Computed values

| crystal | symmetry | experimental value | theory | remark | result |
|---|---|---|---|---|---|
| Cs$_{2}$InSn$_{2}$Br$_{7}$ | I4/mmm | - | HSE06 hybrid DFT | - | calculated least direct gap 1.43 eV; calculated band gap with spin-orbit coupling 1.20 eV; calculated least direct gap with spin-orbit coupling 1.20 eV |
| Na$_{2}$MgGeO$_{4}$ | Pc | - | GW (G0W0 from r2SCAN) | - | calculated least direct gap 6.73 eV; quasiparticle weight at valence top 0.78; quasiparticle weight at conduction bottom 0.86; calculated band gap with spin-orbit coupling 6.61 eV; calculated least direct gap with spin-orbit coupling 6.73 eV |
| Cu$_{3}$Nb$_{2}$O$_{8}$ | P$\bar{1}$ | Cu3Nb2O8 (P-1): band gap = 2.5 eV (film, 145 nm, 295 K, UV-vis absorption edge) | HSE06 hybrid DFT | - | calculated least direct gap 3.35 eV |
| Cd$_{2}$TeSe | R3m | - | HSE06 hybrid DFT | - | calculated least direct gap 1.06 eV; calculated band gap with spin-orbit coupling 0.77 eV; calculated least direct gap with spin-orbit coupling 0.77 eV |
| C$_{7}$H$_{9}$N | C2/c | - | HSE06 hybrid DFT | - | calculated least direct gap 4.93 eV; calculated band gap with spin-orbit coupling 4.72 eV |
| MgO | Fm$\bar{3}$m | band gap = 7.8 eV, band gap = 7.7 eV (direct, optical) | HSE06 hybrid DFT | - | calculated least direct gap 6.54 eV; calculated band gap with spin-orbit coupling 6.53 eV |
| Tl5USe5 | C2/m | - | HSE06 hybrid DFT | - | calculated least direct gap 1.57 eV |
| CaLaFeO$_{4}$ | I4mm | - | HSE06 hybrid DFT | - | calculated least direct gap 3.68 eV |
| GaSbS3 | P21/c | - | HSE06 hybrid DFT | - | calculated least direct gap 2.73 eV; calculated band gap with spin-orbit coupling 2.66 eV; calculated least direct gap with spin-orbit coupling 2.71 eV |
| PrBS$_{3}$ | Pna2$_{1}$ | - | HSE06 hybrid DFT | 4f levels left out | calculated least direct gap 3.41 eV |
| Rb$_{2}$SrTa$_{2}$O$_{7}$ | I4/mmm | - | HSE06 hybrid DFT | - | calculated least direct gap 4.15 eV; calculated band gap with spin-orbit coupling 3.60 eV; calculated least direct gap with spin-orbit coupling 4.06 eV |
| CoAu$_{2}$F$_{8}$ | P2$_{1}$/c | - | HSE06 hybrid DFT | - | calculated least direct gap 2.89 eV; calculated band gap with spin-orbit coupling 2.94 eV |
| Yb$_{3}$AuO$_{6}$ | P$\bar{1}$ | - | HSE06 hybrid DFT | - | calculated least direct gap 3.55 eV |
| C$_{4}$H$_{6}$N$_{2}$O$_{4}$S | P$\bar{1}$ | - | HSE06 hybrid DFT | - | calculated least direct gap 3.89 eV; calculated band gap with spin-orbit coupling 3.87 eV |
| MgOsF$_{6}$ | R$\bar{3}$ | - | HSE06 hybrid DFT | - | calculated least direct gap 2.28 eV |
| BaGaF$_{5}$ | P2$_{1}$ | - | HSE06 hybrid DFT | - | calculated least direct gap 8.39 eV; calculated band gap with spin-orbit coupling 8.39 eV |